According to PBE, Ru2CoNiAl2 in P2/m has a net spin moment of 0.15 Bohr magnetons per atom.
When the (110) surface of Nb (Im-3m) is measured, the work function is 4.33 eV ((110) face, photoelectric). At the PBE level, the (110) surface of Nb in Im-3m (11.7 Å film) shows a work function Φ of 4.54 eV.
According to PET-OMat-S (machine-learned potential), the point defect V_S (q = 0) (site 6 of 8) in Zr2WMoS8 in P3m1 (relative to the pure elements, supercell of 36 atoms) (remark: doubtful: it includes the strain energy of another functional's geometry) has a formation energy of 1.83 eV.
According to PBE, Li2CrO3 in Cc has a separation of the closest pair of atoms of 1.924 angstrom.
At the PBE level, a (100)-oriented tetragonal perovskite SrHfO3 surface (8.7 Å thin film) shows an electron affinity of 2.34 eV.
According to PBEsol, the point defect Zn_Al in GaAl3N4 in P-43m (1 out of 12) has a ΔE_sub of 4.41 eV.
At the r²SCAN+rVV10 level, the (010) surface of PtNiGe2 in P21/m (5.5 Å film) shows a work function Φ of 4.79 eV.
At the mBJ level, ZnCr2O4 in I4_1/amd shows a maximum local spin moment of 2.733 μ_B.
Experimentally, undoped CrSiTe3 (layered rhombohedral R-3) has a band gap of 0.4 eV (single crystal, 300 K, UV-visible absorption). At the PBE0 level, the point defect Sb_Cr in CrSiTe3 in R-3 (1 out of 6) shows a calculated largest gap near EF of 1.528 eV, a calculated HOMO-LUMO gap of 1.528 eV, a net spin magnetic moment per cell of 15 μ_B and a maximum local spin moment of 3.446 μ_B.
At the PBE level, a neutral Zn vacancy (site 1 of 4) in MgZn2O3 in P1 (24-atom cell) shows a net spin magnetic moment per cell of 1.998 μ_B and a maximum local spin moment of 0.348 μ_B.
At the PBEsol level, a (110) film of CaAu2Cd (about 7 Å thick, with Mg for the outermost Ca) (remark: doubtful) shows an average DOS within approximately ±0.2 eV of the Fermi level of 0.357 states/eV per atom.
At the LDA level, a sheet of Zn2PBr in R3m (layer count 4) (remark: doubtful) shows a work function Φ of 4.26 eV.
At the PBEsol level, a neutral Pd vacancy in L10 PtPd in P4/mmm (under -0.5% of biaxial strain in the (001) plane, 32-atom cell) shows an average DOS within approximately ±0.4 eV of the Fermi level of 1.457 states/eV per atom.
At the PBE level, the (100) surface of AuCu2Sn in Ama2 (8.9 Å film) shows an avg. NN distance rNN of 2.654 angstrom, an extent of the slab's atomic coordinates along the surface normal of 7.048 angstrom and a separation of the closest pair of atoms of 2.558 angstrom.
At the PBEsol level, a (110)-oriented ScAgCdAl surface in F-43m (7.0 Å thin film) shows an average DOS within approximately ±0.2 eV of the Fermi level of 0.613 states/eV per atom.
According to PBEsol, a (010)-oriented M'-type YTaO4 surface (5.5 Å thin film) has an electron affinity of 3.08 eV.
At the PBEsol level, a (11-20)-oriented TaSiC2 surface in R3m (4.8 Å thin film) shows a work function Φ of 4.53 eV.
According to r2SCAN, a (100)-oriented PbSbS2Br surface in C2/m (6.8 Å thin film) has a calculated bandgap energy of 0.58 eV.
According to PBEsol, InAlO3 in Cm has a density of 5.678 g/cm3, an avg. NN distance rNN of 1.896 angstrom, a lattice parameter along the a axis of 12.05 angstrom, a b of 3.136 angstrom, a lattice parameter c of 5.911 angstrom and a ∠(a, c) of the conventional cell of 96.12 °.
According to MS2, Cu3Sn in P6_3/mmc has an average DOS within approximately ±0.2 eV of the Fermi level of 0.258 states/eV per atom.
According to optB86b-vdW, a (010)-oriented Nb2GeS surface in Imm2 (5.2 Å thin film) has a work function Φ of 4.36 eV.
When CdSe (P63mc) is measured, the ionisation energy is 6.62 eV (photoemission). According to HSE06@PBE, the (10-10) surface of wurtzite CdSe in P63mc (11.2 Å film) has an ionization potential (IP) of 6.20 eV.
At the SCAN level, a sheet of AsN shows an ionization potential (IP) of 5.32 eV.
At the PBEsol level, Si substituting for Ga (site 3 of 4) in Ga6P5As in R3 (1 in 12) (remark: doubtful: it includes the strain energy of another functional's geometry) shows a ΔE_sub of 1.20 eV.
According to rev-vdW-DF2, a sheet of PdTaNbS6 in Cm (1L) has a work function Φ of 5.78 eV.
At the PET-MAD-S 1.6+D3(BJ) (machine-learned potential) level, a sheet of Hf3ZrS4Se4 in Pm (2 layers) shows a cleaving energy of 0.34 J/m².
According to PBE+D3(BJ), a sheet of InSe has an ionization potential (IP) of 5.44 eV.
According to r2SCAN, a (111)-oriented Ge surface (hydrogen-terminated film, 13.3 Å thick) has a calculated lowest direct bandgap of 0.511 eV.
At the HSEsol level, a sheet of PtS2 in P-3m1 (layer count 2) shows a calculated lowest direct bandgap of 1.832 eV.
When SnO (P4/nmm) is measured, the smallest direct gap is 2.27 eV. At the HSE06 level, SnO in Pmn2_1 shows a calculated lowest direct bandgap of 2.773 eV.
According to PBE+D3, a sheet of 1T-SnSSe (layer count 4) (remark: doubtful) has an ionization potential (IP) of 6.30 eV.
According to r2SCAN, the point defect V_Ge (q = 0) in Si2CGe in P3m1 (relative to the pure elements, supercell of 36 atoms) has a formation energy of -0.80 eV.